Calculated properties

- orthorhombic LaTiTaO$_6$ in Pna2$_1$, No. 33, (001) plane strained biaxially by -2.25%: TPSS harmonic average of the effective mass of holes over crystal directions 2.009 m₀
- CaLu2Ni2In7 in R-3m: DFT-PBE magnetic moment per atom 0.00 Bohr magnetons per atom
- monoclinic Bi$_2$S$_3$ (bismuth trisulfide) in C2/m, No. 12: HSE03 computed band gap 1.54 eV; vs observed: Bi2S3 (phase not stated): band gap 1.3 eV (direct, approximate)
- monoclinic ordered InP$_{0.6}$As$_{0.4}$ in Cm, No. 8, [010] axis strained uniaxially by -1.2%: GFN1-xTB (tight binding) volume per atom 27.0 A^3/atom
- tetragonal Hf$_2$CN in P4/mmm, No. 123, (001) plane strained biaxially by -0.8%: DFT-PBE (remark: without LO-TO splitting) highest phonon wavenumber at q = 0 (without LO–TO splitting) 549 1/cm
- Na2SiMoO6 in #146, constrained to the Na2TiMoO6 lattice: hybrid DFT (HSE06) computed minimum vertical band gap 2.677 eV
- trigonal GeSi$_5$ in P3m1, No. 156, external pressure of 3 GPa: GFN1-xTB (tight binding) volume per atom 21.6 A^3/atom
- trigonal ordered ZnS$_{0.75}$Se$_{0.25}$ in P3m1, No. 156, external pressure of 1.5 GPa: DFT-PBEsol volume per atom 19.6 A^3/atom
- orthorhombic ordered Sn$_{0.5}$Si$_{0.5}$O$_2$ in F222, No. 22, (001) plane strained biaxially by -3%: HSE06@PBE computed band gap 4.10 eV
- HfTaC2 in P2/m, +3.6% uniaxial strain along [100], other dimensions held: SevenNet-0 (machine-learned potential) strain energy per atom 20.86 meV/atom, uniaxial stress (tension positive) 15.24 GPa
- monoclinic TiW$_2$Ta$_2$ in Cm, No. 8, [001] axis strained uniaxially by -2.4%: DFT-PBE longest W–X distance (X = first-shell neighbor) 3.322 Å, ⟨ε$_⊥$⟩ 0.822 %
- TaSe$_2$ (tantalum diselenide), nanosheet: PBE+SOC average DOS within approximately ±0.2 eV of the Fermi level 0.725 states/eV per atom
- hexagonal Fe$_2$GaSi in P$\bar{6}$m2, No. 187: DFT-PBEsol formation enthalpy -0.33 eV per atom
- thortveitite-type indium germanate, external pressure of 3 GPa: DFT-PBE electron effective mass m* 0.23 m₀
- KInH2O2 in Pm: DFT-PBEsol volume per atom 12.5 A^3/atom
- w-boron arsenide: DFT (r2SCAN) (remark: without LO-TO splitting) highest phonon wavenumber at q = 0 (without LO–TO splitting) 713 1/cm; vs observed: BAs (zinc blende, F-43m): highest zone-centre phonon 698 cm⁻¹ (single crystal, 294 K, Raman spectroscopy)
- monoclinic Bi$_2$ScIn$_3$N$_6$ in C2, No. 5: GW (G0W0@PBE) computed band gap 0.55 eV
- rhombohedral Ag$_3$CuCl$_4$ in R$\bar{3}$m, No. 166: DFT (r2SCAN) computed band gap 0.41 eV
- cubic Li$_2$AgBi in F$\bar{4}$3m, No. 216: PET-OMat-S (machine-learned potential) formation enthalpy -0.35 eV per atom
- orthorhombic Ta$_2$O$_5$ (tantalum(V) oxide) in Cmmm, No. 65: DFT-PBEsol harmonic average of the effective mass of holes over crystal directions 2.181 m₀
- LaSc2RuO6 in R3: DFT-PBEsol magnetic moment per atom 0.10 Bohr magnetons per atom
- ellisite (Tl$_3$AsS$_3$) in R3m, No. 160: DFT-PBEsol m.p. 620.0 K; vs observed: melting point 598 K (DTA and sealed-tube runs)
- monoclinic V$_3$CrO$_8$ in C2/m, No. 12: PET-OMat-S (machine-learned potential) (remark: without LO-TO splitting) highest phonon wavenumber at q = 0 (without LO–TO splitting) 631 1/cm
- monoclinic Mg$_3$CdCu$_4$O$_8$ in Pm, No. 6: DFT-PBEsol magnetic moment per atom 0.06 Bohr magnetons per atom
- trigonal ordered In$_{0.5}$Sc$_{0.5}$N in P3m1, No. 156: SevenNet-l3i5 (machine-learned potential) formation enthalpy -0.82 eV per atom
- tetragonal NaYBi$_6$ in P4/mmm, No. 123, (001) plane strained biaxially by -3%: DFT-PBEsol (remark: doubtful) strain energy per atom 8.843 meV/atom
- orthorhombic Hf$_2$SnGeO$_8$ in Immm, No. 71, (001) plane strained biaxially by -2.4%: r2SCAN+rVV10 harmonic average of the effective mass of holes over crystal directions 1.631 m₀, strain energy per atom 29.86 meV/atom, average of the two in-plane principal stresses (tension taken as positive) -17.74 GPa
- orthorhombic BaSrZr$_2$O$_6$ in Amm2, No. 38, (001) plane strained biaxially by +1.2%: DFT-PBEsol length of lattice vector a 8.408 Å, cell parameter along the b axis 5.948 Å, length of lattice vector c 5.840 Å, density 5.724 g/cm^3, mean distance to the closest neighbouring atom 2.219 Å, minimum first-shell distance around Zr 2.065 Å
- rhombohedral BaMn$_4$O$_8$ in R$\bar{3}$m, No. 166: DFT-PBE average DOS within approximately ±0.4 eV of the Fermi level 0.432 states/eV per atom, degree of spin polarisation around E$_F$ -96.36 %, largest local spin magnetic moment μ$_{spin}$ 2.144 μ_B
- rhombohedral CsSrF$_3$ (cesium strontium fluoride) in R$\bar{3}$c, No. 167: PET-MAD-S 1.6 (machine-learned potential) formation enthalpy -3.71 eV per atom
- hexagonal ordered Ge$_{0.75}$Si$_{0.25}$ in P$\bar{6}$m2, No. 187, under uniaxial strain of +2% in the [0001] direction, other dimensions fixed: rev-vdW-DF2 (remark: doubtful: the gap is so narrow that the bands may be crossed or inverted) computed band gap 0.07 eV
- monoclinic ordered Si$_{0.5}$Ge$_{0.375}$Sn$_{0.125}$ in Pm, No. 6, (100) plane strained biaxially by +0.75%: GFN1-xTB (tight binding) volume per atom 24.0 A^3/atom